Formula  Symmetry  Functional  Result  expt.
chalcopyrite silver gallium telluride  -  PET-OMat-S (machine-learned potential)  single-crystal elastic constant C44 21.52 GPa; Poisson's ratio (Hill) 0.325; polycrystalline longitudinal elastic wave velocity v_l 3.281 km/s; polycrystalline shear wave velocity 1.670 km/s; θ_D^el 176.0 K  longitudinal speed of sound 2.99 km/s, Debye temperature 212 K (chalcopyrite)
ScGaO₃  R32  MACE-MPA-0 (machine-learned potential)  single-crystal elastic constant C44 68.37 GPa; maximum phonon frequency at Γ (simulation cell) 628.1 cm^-1; Poisson's ratio (Hill) 0.311; polycrystalline longitudinal elastic wave velocity v_l 7.536 km/s; polycrystalline shear wave velocity 3.943 km/s; θ_D^el 590.6 K  -
Hf2N2S  P63/mmc  SevenNet-l3i5 (machine-learned potential)  single-crystal elastic constant C44 62.05 GPa; Poisson's ratio (Hill) 0.332; polycrystalline longitudinal elastic wave velocity v_l 5.075 km/s; polycrystalline shear wave velocity 2.543 km/s; θ_D^el 349.7 K  -
In₄NP₂As  R3m  DFT-PBEsol  single-crystal elastic constant C44 25.51 GPa  -